Benchmark for NaLa(SO4)2·H2O (P3121)

Volume: calculated: r2SCAN 12.48 Å³/atom | lab: 12.41 Å³/atom (296 K, diffraction)